Computed values

According to GGA-PBEsol, Al3TaTi2 (space group Cmmm) (uniaxial strain ∥ [100]: -1.2%) has a DOS near EF (about ±0.2 eV) of 0.676 states/eV per atom, an E_strain of 0.889 meV per atom and an axial stress under uniaxial loading (tensile positive) of -1.208 GPa.
At the r2SCAN+rVV10 level, Co3Ni2Pd2 (space group R3m) shows a DOS near EF (about ±0.2 eV) of 1.058 states/eV per atom, a spin polarisation near the Fermi level of -72.52 % and a maximum local spin moment of 2.086 μB.
According to TASK, KO4Se (space group P-1) has an effective mass of electrons of 2.89 m₀.
According to r²SCAN, Fe2NiPd3Pt2 (space group Pmm2) (remark: doubtful) has a DOS near EF (about ±0.2 eV) of 0.745 states/eV per atom.
According to r²SCAN, Al (space group Fm-3m) has a volume of 15.9 Å³/atom. Experiment gives it a volume of 16.41 Å³/atom (diffraction).
At the CHGNet 0.3.0 (machine-learned potential) level, Ba2IrO6Pd (space group Fm-3m) (constrained to the Ba2IrNiO6 lattice) shows a C11 of -59.29 GPa, a C12 of 241.5 GPa and a C44 of 37.64 GPa.
At the GGA-PBEsol level, Pd3Rh (space group Pmmm) shows an average Fermi velocity of 2.358 10⁵ m/s, a spin polarisation near the Fermi level of 1.33 % and an energy relative to the Pmmn phase of -51.09 meV per atom.
At the r²SCAN level, CeInNi2 (space group Fm-3m) shows a formation energy of -0.31 eV per atom.
At the r²SCAN level, Ba3Pd8Pt (space group R-3m) shows a K0 of 99 GPa.
At the MACE-MPA-0 (machine-learned potential) level, CuGeLa (space group P-6m2) (under biaxial strain of +0.75% in the (0001) plane) shows a volume of 22.7 Å³/atom.
According to PET-OMat-S (machine-learned potential), Ga4Al2P3As3 (space group Pm) (+2.4% uniaxial strain along [100]) has an E_strain of 4.445 meV per atom and an axial stress under uniaxial loading (tensile positive) of 2.653 GPa.
According to HSE, In7Ti (space group Fm-3m) has a volume of 23.7 Å³/atom.
At the PET-MAD-S 1.6 (machine-learned potential) level, Ta3W13 (space group Amm2) (+2% strain along [010], no Poisson relaxation) shows an E_strain of 7.215 meV per atom and an axial stress under uniaxial loading (tensile positive) of 6.945 GPa.
According to r²SCAN, AgCl6Fr2 (space group Fm-3m) (6 GPa) has a unit-cell edge length a of 9.649 Å, a density of 5.668 g/cc, a nearest-neighbor distance averaged over all atoms of 2.638 Å, a shortest center-to-vertex distance in the Cl coordination polyhedron of 2.417 Å, a maximum first-shell Cl–neighbour separation r_max of 2.417 Å and a ΔV/V of -20.09 %.
According to MACE-MPA-0 (machine-learned potential), AlAs2In3Sb2 (space group P3m1) has a Voigt–Reuss–Hill shear modulus of 19.42 GPa, a modulus of elasticity (Hill average) of 50.92 GPa, a C11 of 69.85 GPa, a C12 of 35.06 GPa, a C13 of 26.03 GPa and a C33 of 91.87 GPa.
At the r²SCAN level, Ca3In2O6 (space group I4/mmm) shows an E_onset (α = 10 μm⁻¹) of 4.336 eV, a reflectance at 589 nm of 12.01 %, an index of refraction at 589 nm of 2.061, an optical constant k at λ = 589 nm of 0.000, an index of refraction at 193 nm of 2.390 and an optical constant k at λ = 193 nm of 0.900.